r2SCAN+rVV10 run on LaIn3 in Pm-3m finished: heat of formation = -0.60 eV atom⁻¹; vs measured: formation enthalpy = -49.94 kcal/mol (AuCu3 type, 298 K, DTA)
r2SCAN+rVV10 run on monoclinic CaSnSiS₄ in P2₁ finished: heat of formation = -1.15 eV atom⁻¹
DFT (r2SCAN) run on trigonal LiSrCu₂P₂ in P3̄m1 finished: heat of formation = -0.72 eV atom⁻¹
optB88-vdW run on rhombohedral Bi₂TeCl in R3̄m finished: heat of formation = -0.49 eV atom⁻¹
r2SCAN+rVV10 run on La6Ge2I3Br4 in C2/m finished: heat of formation = -1.69 eV atom⁻¹
r2SCAN+rVV10 run on hexagonal Li₂Ti₃Bi₄ in P6₃/mcm finished: heat of formation = -0.19 eV atom⁻¹
DFT-PBEsol run on cubic Mg₂RuRh in Fm3̄m finished: heat of formation = 0.01 eV atom⁻¹
DFT (r2SCAN) run on HfWC2 in R-3m finished: heat of formation = -0.50 eV atom⁻¹
DFT-PBE run on hexagonal ThOs₃Al₂ in P6/mmm finished: heat of formation = -0.28 eV atom⁻¹
DFT (r2SCAN) run on NaLaCu2P2 in P-3m1 finished: heat of formation = -0.83 eV atom⁻¹
DFT (r2SCAN) run on NiAs-type TiSe in P63/mmc, no spin finished: heat of formation = -1.00 eV atom⁻¹; vs measured: TiSe (phase not stated): formation enthalpy = -222 kJ/mol, or -1.15 eV/atom (298.15 K, provisional value, uncertainty 42 kJ/mol, phase homogeneity range uncertain, calorimetry)
DFT (r2SCAN) run on Cu2Te in P6/mmm finished: heat of formation = 0.08 eV atom⁻¹; vs measured: Cu2Te (hexagonal, P6/mmm): formation enthalpy = -41.8 kJ/mol (298 K)
DFT (r2SCAN) run on monoclinic MgCd₂TeO₆ in P2₁/c finished: heat of formation = -1.66 eV atom⁻¹
optB86b-vdW run on PbHgO2 in R-3m finished: heat of formation = -0.76 eV atom⁻¹
r2SCAN+rVV10 run on rock-salt LiCl finished: heat of formation = -2.13 eV atom⁻¹; vs measured: formation enthalpy = -408.5 kJ/mol (compiled standard enthalpy)
hybrid DFT (HSE06) run on trigonal InSnSbO₆ in P312 finished: heat of formation = -1.53 eV atom⁻¹
r2SCAN+rVV10 run on CsTlBi2S4 in R-3m finished: heat of formation = -0.72 eV atom⁻¹
DFT-PBEsol run on trigonal CaLu₂PbPo₂ in P3̄m1 finished: heat of formation = -0.89 eV atom⁻¹
DFT (r2SCAN) run on Be2ZrF8 in I-4m2 finished: heat of formation = -3.70 eV atom⁻¹
DFT (r2SCAN) run on monoclinic Pb₂(SO₄)F₂ in C2/c finished: heat of formation = -1.92 eV atom⁻¹
r2SCAN+D3 run on orthorhombic SbCl₃ in Pnma finished: heat of formation = -1.09 eV atom⁻¹; vs measured: formation enthalpy = -382.2 kJ/mol (orthorhombic, 298 K)
DFT (r2SCAN) run on Sr3W2O9 in C2/c finished: heat of formation = -2.92 eV atom⁻¹
DFT-PBEsol run on trigonal PtB in P3̄m1 finished: heat of formation = -0.21 eV atom⁻¹
r2SCAN+rVV10 run on BiBr3 in P21/c finished: heat of formation = -0.80 eV atom⁻¹; vs measured: formation enthalpy = -276.1 kJ/mol (298 K)